Simulation summary

Formula	Symmetry	Functional	Remark	Result	measured
cubic PrH2	-	PBE0	-	lattice constant a 5.547 Å	a = 5.518 Å (β (fluorite), 300 K)
δ-NbN	-	revPBE	-	incompressibility 299 GPa	bulk modulus 319 GPa (on a polycrystal)
Be3Mn4Si3O12S	P-43n	BLYP	-	formation enthalpy -2.40 eV/atom	-
RbH2PO4	I-42d, no. 122	LAK	-	average volume per atom 12.7 Å^3/atom	RbH2PO4 (Fdd2): volume 13.04 Å³/atom (diffraction)
layered perovskite RuSr2O4	-	DFT-r2SCAN	-	lattice constant a 3.895 Å; unit-cell parameter c 12.665 Å	a = 3.87, c = 12.74 Å (K2NiF4 type)
BiPdGd	F-43m, no. 216	optB86b-vdW	-	G (polycrystalline average) 37.1 GPa; Young's modulus (isotropic average) 96.7 GPa; isotropic Poisson's ratio 0.303; elastic stiffness constant C11 132 GPa; elastic stiffness constant C12 56.7 GPa; elastic stiffness constant C13 56.7 GPa	Young's modulus 102 GPa (half-Heusler, polycrystal, PEM)
InCsCl3	I4/m, no. 87	SCAN	-	formation enthalpy -1.74 eV/atom	-
Zr2SnC MAX phase	P63/mmc	rev-vdW-DF2	-	elastic stiffness constant C33 241 GPa; elastic stiffness constant C44 95.1 GPa; elastic stiffness constant C66 82.8 GPa	-
BaV6O11	P63/mmc	rev-vdW-DF2	-	average volume per atom 10.5 Å^3/atom	-
goslarite (ZnSO4·7H2O)	-	revPBE	-	lattice constant a 6.930 Å; lattice parameter b 12.178 Å; unit-cell parameter c 12.682 Å	-
lacunar spinel Nb4GaS8	-	DFT-r2SCAN	-	average volume per atom 19.4 Å^3/atom	volume 19.15 Å³/atom (50 K, diffraction)
rock-salt SrTe	-	r2SCAN-L	-	lattice constant a 6.676 Å	a = 6.66 Å (cF8)
α-AlCe3	-	B3LYP	-	site-resolved spin magnetic moment of Ce 1.16 μ_B	-
OsCa3LiO6	R-3c, no. 167	revPBE+D3	-	site-resolved spin magnetic moment of Os 1.22 μ_B	ordered moment 2.2 μB (for Os, neutron powder diffraction)
cubic CdF2	-	PET-MAD, harmonic, on a structure that the potential relaxed and DFT didn't	without LO-TO splitting	top zone-centre optical mode 310 cm-1	highest zone-centre phonon 315 cm⁻¹ (300 K, Raman scattering)
Sn4Ni3	C2/m, no. 12	AM05	-	lattice constant a 12.079 Å; lattice parameter b 4.036 Å; unit-cell parameter c 5.184 Å; lattice parameter β 105.49 deg	a = 12.214, b = 4.06, c = 5.219 Å (diffraction, on the paper's own axes)